Simulation summary

Q: What does r²SCAN give for AlGaTi3C2 (space group P3m1, No. 156)?
A: The crystallographic density D_x is 4.60 g/cm^3, the signed distance to the hull of all other phases (positive above) is 73 meV per atom, the cohesive energy is 5.83 eV/atom and the electronic DOS g(E_F) is 0.38 per eV per atom.

Task: estimate the PBEsol result for BiSn2Co3VTaTi (space group Cm, No. 8).
Answer: calculated smallest direct band-gap energy E_g,dir 1.16 eV

Task: estimate the r²SCAN+rVV10 result for a (101)-oriented PdCaO2 surface (space group P4/mmm, No. 123) (remark: perhaps lowered by a distortion).
Answer: surface energy per unit area 1.15 J/m^2

Q: What does r²SCAN+rVV10 give for AgGaCl4 (silver tetrachlorogallate) (space group P-42c, No. 112)?
A: The self-trapping energy E_ST of a hole is 0.78 eV, the self-trapped hole level depth is 1.35 eV and the activation energy for hole hopping is 0.21 eV.

Q: What does r²SCAN give for KF (potassium fluoride) (space group P6_3/mmc, No. 194)?
A: The electronic dielectric permittivity ε_el (r2SCAN meta-GGA) is 1.95.
In experiments on KF (Fm-3m), the electronic permittivity is 1.85 (square of refractive index).

Task: estimate the PBE0 result for Sc2Ca5O8 (space group C2/m, No. 12).
Answer: average volume per atom 13.7 Å³ per atom

Q: What does r²SCAN give for a (001)-oriented Hg2Ti3B4 surface (space group Immm, No. 71)?
A: The surface energy per unit area is 0.44 J/m^2.

Task: estimate the LDA result for a (001)-oriented AlNi5P surface (space group P4/mmm, No. 123) (no spin).
Answer: electron work function 5.48 eV

Q: What does r²SCAN give for Hf4TiTa2C6O2 (space group P-3m1)?
A: The total magnetic moment per atom is 0.00 μB/atom.

Q: What does r²SCAN give for RuTa (space group P4/mmm, No. 123)?
A: The E_form is -0.35 eV/atom.

Task: estimate the r²SCAN result for Cu2Ba3O6 (space group I4/mmm, No. 139).
Answer: K_0 100 GPa

Task: estimate the r²SCAN result for MoAg55Al8 (space group P4/mmm).
Answer: calculated bandgap energy 0.00 eV

Q: What does the study of adsorption in HSE06+D4 (starting from r²SCAN+D4's structures) give for a (01-14)-oriented Bi3Au2La5Sb2 surface (space group P-3m1, No. 164)?
A: The hydrogen adsorption energy E_ads at the HSE06-D4 level is -0.55 eV.

Task: estimate the PBEsol result for δ′-dititanium nitride.
Answer: total magnetic moment per atom 0.00 μB/atom

Task: estimate the r²SCAN result for the (001) surface of Ta2WC3 (space group Pnma).
Answer: electron work function 4.02 eV

Task: estimate the r²SCAN+U result for NiCr2O4 (space group Imma).
Answer: K_0 193 GPa
Experiment gives NiCr2O4 (I41/amd) a bulk modulus of 183 GPa (powder, 300 K, synchrotron XRD in helium-loaded diamond-anvil cell).

Task: estimate the r²SCAN result for the (10-14) surface of Sc2BiSb (space group R-3m).
Answer: surface energy per unit area 0.56 J/m^2

Task: estimate the HSE06 result for a neutral O vacancy in Ca2InTaO6 (space group P21/c).
Answer: total magnetic moment change ΔM upon vacancy formation 0.00 μB

Q: What does PBEsol give for Ga3Ta2Zr3C (space group P6_3/mcm, No. 193)?
A: The G-modulus is 102 GPa and the modulus of elasticity in tension is 251 GPa.

Task: estimate the HSE06+D3 result for Mg7Ga8SnSe12S8 (space group P-1).
Answer: total magnetic moment per atom 0.00 μB/atom

Q: What does r²SCAN+U, with faces that a learned potential relaxed and DFT didn't give for Co2KO4 (space group Pmmn, No. 59)?
A: The E_f (5 nm NP, from slabs relaxed by MLIP, not DFT) is -1.242 eV/atom.

Q: What does r²SCAN+rVV10 give for NaBiS2 (sodium bismuth sulfide) (space group P4_12_12, No. 92)?
A: The average volume per atom is 23.4 Å³ per atom.

Task: estimate the r²SCAN result for Zr16U16C31 (space group R3m, No. 160) (no spin).
Answer: E_form -0.61 eV/atom

Task: estimate the r²SCAN+U+rVV10 result for Ni9Li4O11 (space group R-3m, No. 166).
Answer: average volume per atom 8.8 Å³ per atom